DFT results

PbCrF6 (R-3), on the lattice of PbMoF6 by PBEsol+DMFT → largest lasting moment of a d shell in the paramagnet 2.873 μB, largest instantaneous moment of a d shell 3.026 μB
Ga2AlPAs2 (P3m1), at 4 GPa by HSE06 → calculated band gap 1.9 eV
SrAg2Au2 (I4/mmm) by r²SCAN → formation energy -0.4 eV per atom
InZrHf (P4/nmm), -2.4% equibiaxial strain in (110) by PET-OMat-S (machine-learned potential) → energy relative to the unstrained cell 18.95 meV/atom, mean in-plane stress, positive in tension -5.669 GPa
Pt4MoZr (Pmmm) by PET-MAD-S 1.6 (machine-learned potential) → bulk modulus 207 GPa
Au (Fm-3m), -1.5% uniaxial strain along [001] by r²SCAN (remark: doubtful: the k-mesh, or the interpolation on it, may be too coarse) → volume 18 Å³ per atom; vs expt.: unstrained Au (Fm-3m): volume = 16.88 Å³/atom (293 K, diffraction)
alpha-Bi2SeO5 (Aem2) by rVV10 → formation energy -1.3 eV per atom; vs expt.: formation enthalpy = -902.5 kJ/mol, or -1.169 eV/atom (polycrystal, 298.15 K, solution calorimetry)
Co2RuScC (P4/mmm), (001) plane strained biaxially by +2%, remaining dimensions unchanged by TASK → magnetic moment 0.3 μB per atom
Bi2S2Se (R3m) by HSE06+D3(BJ) → calculated smallest direct gap 0.875 eV, hole mass (harmonic mean over directions) 0.259 m_e
Y2AlInBr8 (P-1), on the lattice of Y2AlInI8 by evGW@r²SCAN → calculated band gap 5.0 eV
In2GeO (I-42d) by MACE-MPA-0 (machine-learned potential) → lowest optical phonon at the zone centre (negative if imaginary) -32.95 cm⁻¹
W2Ru3Al (P4/mmm), on the lattice of Ti2Ru3Al by WC → density of states within about 0.2 eV of the Fermi level 1.056 states/eV per atom